elpasolite CrKCs2F6 by DFT (PBEsol) -> volume 17.9 Å³/atom; vs lab value: volume 18.25 Å³/atom (diffraction)
C2H8NO2P (P21/c) by MACE-MPA-0+D3(BJ) (machine-learned potential) (remark: doubtful: it relaxed to a cell whose proportions differ from the given one's by over 8%) -> volume 8.7 Å³/atom
Ba2AlBiO6 (Fm-3m) by DFT (PBEsol) -> volume 13.3 Å³/atom
IrAg2CuAl4 (P3m1), +1% biaxial strain in the (0001) plane by PET-OMat-S (machine-learned potential) -> volume 16.2 Å³/atom
orthorhombic Zn2BeSeTe2 (Imm2, no. 44) by DFT (PBEsol) -> volume 24.0 Å³/atom
rhombohedral AlTiO3 (R3m, no. 160) by DFT (PBEsol) -> volume 10.2 Å³/atom
hexagonal PtMgO3 (P6322, no. 182) by MACE-MPA-0 (machine-learned potential) -> volume 11.7 Å³/atom
trigonal Sn7Ge4Si (P3m1, no. 156) by DFT (r2SCAN) -> volume 29.7 Å³/atom